Formula  Symmetry  experiment  Functional  Result
orthorhombic YbTlCl<sub>3</sub>  No. 62  -  r2SCAN+rVV10  V/N 28.3 A^3/atom
orthorhombic LaCN<sub>2</sub>F  No. 63  -  r2SCAN+rVV10  calculated min. direct gap 3.10 eV
cubic FeLiRb<sub>2</sub>F<sub>6</sub>  No. 225  FeLiRb2F6 (R-3m): volume = 14.37 Å³/atom (diffraction)  r2SCAN+U  V/N 13.8 A^3/atom
trigonal Rh<sub>2</sub>Fe<sub>3</sub>Mn<sub>4</sub>  No. 164  -  r²SCAN  magnetic moment 0.33 μB/atom